{"compound": "Re₂MoO₉", "space_group": "P4/mmm", "method": "RPBE", "volume [Å³ per atom]": 13.8}
{"compound": "ReMoS2Se2", "space_group": "P3m1", "method": "rev-vdW-DF2", "volume [Å³ per atom]": 18.8}
{"compound": "ordered GaAs₀.₇₅Sb₀.₂₅", "space_group": "Cm", "method": "SevenNet-l3i5+D3(BJ) (machine-learned potential)", "volume [Å³ per atom]": 24.2}
{"compound": "Sc₃TiN₄", "space_group": "Pm3̄m", "system": "+2% [111] uniaxial strain", "method": "r2SCAN", "volume [Å³ per atom]": 11.0}
{"compound": "ordered Sn₁.₅GeSi₀.₅N₄", "space_group": "C2/m", "method": "PET-OMat-S (machine-learned potential)", "volume [Å³ per atom]": 11.6}
{"compound": "4H-carborundum", "observed": "SiC (27-layer polytype, R3m): volume = 10.34 Å³/atom (diffraction)", "method": "revPBE", "volume [Å³ per atom]": 10.7}
{"compound": "Li₂NiTiS₄", "space_group": "P2/m", "system": "+1% [001] uniaxial strain", "method": "PBEsol", "volume [Å³ per atom]": 15.2}
{"compound": "RuNi₂Si₆", "space_group": "P3̄m1", "method": "PBEsol", "volume [Å³ per atom]": 13.6}
{"compound": "CoPt₃Ge₂Si₂", "space_group": "Pm", "method": "PBE", "volume [Å³ per atom]": 15.2}
{"compound": "ordered Si₀.₅Ge₀.₂₅Sn₀.₂₅", "space_group": "Cm", "system": "-1% [100] uniaxial strain", "method": "PBEsol", "volume [Å³ per atom]": 23.6}
{"compound": "LaAsIn₂O₆", "space_group": "P3̄m1", "method": "MACE-MPA-0+D3(BJ) (machine-learned potential)", "volume [Å³ per atom]": 14.7}
{"compound": "zinc germanium dinitride (ZnGeN₂)", "space_group": "P3m1", "system": "+2.25% isotropic strain within the (0001) plane", "observed": "unstrained ZnGeN2 (Pna21): volume = 11.40 Å³/atom (diffraction)", "method": "PBE+D3(BJ)", "volume [Å³ per atom]": 12.3}
{"compound": "GaAlP2", "space_group": "P3m1", "system": "-1.5% uniaxial strain along [11-20]", "method": "GFN1-xTB (tight binding)", "volume [Å³ per atom]": 21.8}
{"compound": "Ba₂TiSnO₆", "space_group": "P4/mmm", "method": "r2SCAN", "volume [Å³ per atom]": 13.5}
{"compound": "Hf₂Mo₂CN₃", "space_group": "P6̄m2", "system": "-3% [112̄0] uniaxial strain", "method": "PET-MAD-S 1.6 (machine-learned potential)", "volume [Å³ per atom]": 10.9}
{"compound": "C15 SrIr₂", "method": "PBE", "volume [Å³ per atom]": 19.3}
{"compound": "pyrite-type PtBi2", "space_group": "Pa-3", "observed": "volume = 25.08 Å³/atom (diffraction)", "method": "PBEsol", "volume [Å³ per atom]": 25.3}
{"compound": "KScTi₂O₆", "space_group": "I4̄2m", "method": "PBEsol", "volume [Å³ per atom]": 10.9}
{"compound": "W4S3Se5", "space_group": "P3m1", "method": "MACE-MPA-0+D3(BJ) (machine-learned potential)", "volume [Å³ per atom]": 19.5}
{"compound": "Mo2Ru3", "space_group": "R-3m", "method": "RPBE", "volume [Å³ per atom]": 14.9}
{"compound": "MoSiC2", "space_group": "P63mc", "method": "PBEsol", "volume [Å³ per atom]": 11.5}
{"compound": "ordered Cd₀.₂₅Hg₀.₇₅Br₂", "space_group": "P4̄2m", "system": "+1% isotropic strain within the (001) plane", "method": "PET-OMAD-S+D3(BJ) (machine-learned potential)", "volume [Å³ per atom]": 30.4}
{"compound": "InBP2", "space_group": "R3m", "system": "-1.5% biaxial strain in the (10-10) plane", "method": "PBE", "volume [Å³ per atom]": 18.2}
{"compound": "VFeSb", "space_group": "F-43m", "method": "SevenNet-l3i5 (machine-learned potential)", "volume [Å³ per atom]": 16.2}